| Compound | Symmetry | Case | lab value | Method | Remark | Result |
|---|---|---|---|---|---|---|
| rhombohedral Al4Zr2C5 | R-3m | - | - | optB88-vdW | - | calculated E_g 0.00 eV |
| rhombohedral Li7NbO6 | R3 | +3% biaxial strain in the (10-10) plane | - | PBEsol | - | elastic strain energy 8.412 meV atom⁻¹; mean in-plane normal stress in the tension-positive convention 5.200 GPa |
| monoclinic ScGa2AlN4 | Pm | - | - | PET-OMAD-S+D3(BJ) (machine-learned potential) | - | cell volume per atom 11.6 Å³/atom |
| antiperovskite Ca3SnO | Pm-3m | +1.5% biaxial strain in the (001) plane | - | MACE-MPA-0+D3(BJ) (machine-learned potential) | - | elastic strain energy 3.617 meV atom⁻¹; mean in-plane normal stress in the tension-positive convention 1.706 GPa |
| hexagonal Al3V3N8 | P-6 | - | - | PBEsol | - | formation energy -0.96 eV/atom |
| monoclinic WVO4 | P2_1/c | - | - | HSEsol | - | calculated E_g 0.00 eV |
| trigonal Mn2NCl | P3m1 | +1.2% biaxial strain in the (0001) plane | - | PBE | - | strain perpendicular to the (0001) plane -0.512 % |
| tetragonal TaVSe5 | I4mm | at 1 GPa | - | PET-MAD-S 1.6 (machine-learned potential) | - | cell volume per atom 36.0 Å³/atom |
| TaMo5N6 | C2/m | - | - | PBE | - | cell volume per atom 10.3 Å³/atom |
| orthorhombic Ta2NbC3 | Ima2 | - | - | BLYP | - | calculated E_g 0.00 eV |
| Na4H3F | Pm-3m | -1% uniaxial strain along [110] | - | HSE06@PBE | - | calculated E_g 4.95 eV |
| monoclinic Si2GeN4 | P2_1/m | -2% uniaxial strain along [100] | - | LDA | - | cell volume per atom 10.8 Å³/atom |
| cubic Gd4Ir6RhGe6 | Im-3m | - | - | PBE+U | - | net spin moment 1.68 Bohr magnetons per atom |
| PdSi | Fm-3m | at 1.5 GPa | - | WC | - | N(E) within ~0.2 eV of E_F 0.535 states/eV per atom; ⟨v_F⟩ 9.395 10⁵ m/s |
| hexagonal WMoSe4 | P-6m2 | - | - | PBE+D3(BJ) | - | ρ_calc 8.325 g cm⁻³; average nearest-neighbor distance 2.532 Å; cell parameter a 3.279 Å; lattice constant c 12.76 Å; average distance from the Se site to its 3 nearest neighbors 2.532 Å |
| trigonal B4N3P | P3m1 | - | - | PBEsol | - | compression modulus 260 GPa |
| MoS2 | - | 2D slab, -0.8% biaxial strain in its plane | - | REBO (force field) | - | elastic strain energy 2.347 meV atom⁻¹; average in-plane stress σ_2D (+ tensile, − compressive) -1.647 N/m |
| hexagonal ZrN | P6_3/mmc | -1% uniaxial strain along [0001] | - | r2SCAN | doubtful | ⟨v_F⟩ 4.685 10⁵ m/s |
| tetragonal LiNiO2 | P4/mmm | on the lattice of LiTiO2 | - | PBEsol | doubtful | maximum local spin moment 0.268 μ_B |
| β-Si3N4 | P63/m | started as P63/m | Si3N4 (amorphous): band gap = 5.0 eV (298 K) | PBEsol | - | calculated E_g 4.19 eV |
| tetragonal CaAl2 | I4/mmm | - | CaAl2 (Fd-3m): volume = 21.49 Å³/atom (diffraction) | AM05 | - | cell volume per atom 21.4 Å³/atom |
| SrLaFeTiO6 | F-43m | on the lattice of BaLaFeTiO6 | - | SCAN | - | net spin moment 0.50 Bohr magnetons per atom |
| cubic Pb2ZrTiO6 | Fm-3m | - | - | revPBE | doubtful: it includes the strain energy of another functional's geometry | formation energy -2.18 eV/atom |
| rhombohedral In6GaN2As5 | R3m | - | - | PET-MAD-S 1.6 (machine-learned potential) | - | polycrystalline shear modulus in the Voigt-Reuss-Hill approximation 29.48 GPa; polycrystalline Young's modulus (Hill) 77.41 GPa; elastic modulus C11 110.2 GPa; elastic modulus C12 47.21 GPa; elastic modulus C13 41.97 GPa; elastic modulus C33 140.5 GPa |